DFT results

Crystal; Symmetry; Theory; Result; measured
Ga3CuTa2; P6_3/mmc, hexagonal; r2SCAN; ρλ along the worst axis 44.0 ×10⁻¹⁶ Ω m²; -
PdHgTeO6; P-31c, trigonal; r2SCAN; cell volume per atom 12.8 Å^3/atom; -
EuAgAs; P63/mmc; r2SCAN; magnetic moment per atom 2.33 Bohr magnetons per atom; saturation moment per atom = 2.25 μB (single crystal, in a saturating field, along c, 2 K, dc magnetization at 9 T)
SnMg; C2/m, monoclinic; r2SCAN; Fermi-level DOS including spin-orbit effects 0.37 per eV per atom; -
Rh4HfMg3; R-3m, rhombohedral; r2SCAN; "mean Bader atomic volume of magnesium 5.2 Å³; mean Bader atomic volume of hafnium 12.7 Å³; mean Bader atomic volume of rhodium 23.6 Å³"; -
PbVO2H2F3; P-1, triclinic; r²SCAN+U+rVV10; "minimum oxygen–hydrogen bond distance d_min 0.98 angstrom; minimum hydrogen–fluorine bond distance d_min 1.63 angstrom; minimum vanadium–fluorine bond distance d_min 1.92 angstrom; minimum lead–oxygen bond distance d_min 2.44 angstrom"; -
SrIrSi3; I4mm; r2SCAN; "λ_dip (reflectance) 460 nm; reflectivity at the dip wavelength 43 %"; -
RuSc2Ge; P4/mmm, tetragonal; r2SCAN; "width of the hyperbolic region 0.08 eV; mean imaginary dielectric constant ε₂ due to interband transitions at wavelengths of 800 to 2500 nm 32"; -
GaMnNi2; I4/mmm, tetragonal; r2SCAN; "Mn quadrupolar coupling magnitude 1.82 MHz; highest zero-field quadrupole resonance frequency of the Mn nuclei 0.546 MHz; electric field gradient Vzz at Ga 0.83 ×10²¹ V/m²; electric field gradient asymmetry η at the gallium nucleus 0.00; Ga quadrupolar coupling magnitude 3.42 MHz; highest zero-field quadrupole resonance frequency of the Ga nuclei 1.71 MHz"; -
Ni2Yb; Fd-3m, cubic; r2SCAN; B0 119 GPa; -
HfAc2Cs2S6; C2/m, monoclinic; r²SCAN+rVV10; computed VBM–CBM gap 2.71 eV; -
Ga2PbS4; Fddd, orthorhombic; r2SCAN; "mean Bader charge on lead atoms 1.20 e; mean Bader charge on gallium atoms 1.32 e; mean Bader charge on sulfur atoms -0.96 e"; -
BiMgRh2O6; R3; r2SCAN; "ρλ along the worst axis 45.5 ×10⁻¹⁶ Ω m²; spin polarisation of the current -12 %"; -
Zr6CI14; Cmce; r²SCAN+rVV10 shifted to the HSE06 gap; "refractive index na at 589 nm 3.74; refractive index along the b axis at 589 nm 3.21; refractive index n in the crystallographic c direction at λ = 589 nm 3.72"; -
Ti5NbSn2; I4/mmm; r2SCAN; "volume magnetization μ0M 0.19 T; spin polarization at EF -30 %"; -
C12H24Br2N6S3Zn; R3, rhombohedral; r²SCAN+rVV10; "K/μ 2.19; longitudinal speed of sound 3.69 km s⁻¹; transverse speed of sound 1.96 km s⁻¹; average sound velocity 2.19 km s⁻¹; θD 296 K; κph,min 0.87 W m⁻¹ K⁻¹"; -
FrSnSe2S; P-1; r²SCAN+rVV10; "convex hull distance ΔE_hull 0.0 meV per atom; ρ_calc 5.39 g/cm³; spin-orbit-corrected formation energy per atom -0.822 eV per atom"; -
Pt4CaB; P6/mmm, hexagonal; r2SCAN; ρ_calc 14.2 g/cm³; -
PtPd8Nb2; C2/m, monoclinic; r2SCAN; "bare intraband plasma frequency ħω_p 2.77 eV; smallest principal Drude plasma energy ħω_p 2.55 eV; lowest bulk plasmon energy 9.12 eV; absorptance averaged over the solar spectrum in the opaque limit 37 %; visible transmittance T_vis at a film thickness of 10 nm 12 %; width of the hyperbolic region 0.00 eV"; -
Hf4GeC2S; P-6m2, hexagonal; r2SCAN; B0 171 GPa; -
PtRhFe4; F-43m, cubic; r²SCAN + SOC; spin magnetization μ₀M 1.87 T; -
Ba3SeS2; P-3m1, trigonal; r²SCAN+rVV10; "Ba 5p PDOS per atom integrated over occupied states 6.0; centre of gravity of the occupied Ba 5p states with respect to the top of the valence band -11.72 eV; Se 4p PDOS per atom integrated over occupied states 5.5; centre of gravity of the occupied Se 4p states with respect to the top of the valence band -0.66 eV; S 3p PDOS per atom integrated over occupied states 5.5; centre of gravity of the occupied S 3p states with respect to the top of the valence band -0.92 eV"; -
Ta2MnZnO8; C2, monoclinic; r²SCAN+U; asymptotic Curie temperature 19 K; -
Zn3RhY; P2_1/m, monoclinic; r2SCAN; "plasma energy ħω_p 3.49 eV; square root of the mean-square Fermi velocity 4.31 ×10⁵ m/s; ρ·λ 18.4 ×10⁻¹⁶ Ω m²; lowest Drude plasma frequency 3.08 eV; highest plasma frequency ωp in any direction 4.00 eV; resistivity × MFP along the best axis 14.4 ×10⁻¹⁶ Ω m²"; -
AuRhV; Cmcm, orthorhombic; r2SCAN; Fermi-level DOS including spin-orbit effects 0.60 per eV per atom; -
NbNiRuPt; Pmmm; r2SCAN; mean imaginary dielectric constant ε₂ due to interband transitions at wavelengths of 800 to 2500 nm 40; -
AgK2RbF4; Cmcm, orthorhombic; r2SCAN; CBM effective mass 0.67 m₀; -
InSbO4; Cmmm; r2SCAN; CBM effective mass 0.23 m₀; -
YSbO4; P-1, triclinic; r2SCAN; computed VBM–CBM gap 3.32 eV; -
Sr5Sb3; P6_3/mcm, hexagonal; r²SCAN+rVV10; "shear modulus of elasticity 23.0 GPa; elastic modulus 56.4 GPa; Poisson's ratio (μ) 0.23; ρ_calc 4.60 g/cm³; bulk modulus (K) 32.4 GPa; A^U 0.58"; -
Ba2MgAu3Sn4; P-4m2; r2SCAN; ρλ along the worst axis 44.6 ×10⁻¹⁶ Ω m²; -
Gd2HfN3; P-3m1; r2SCAN; cell volume per atom 13.8 Å^3/atom; -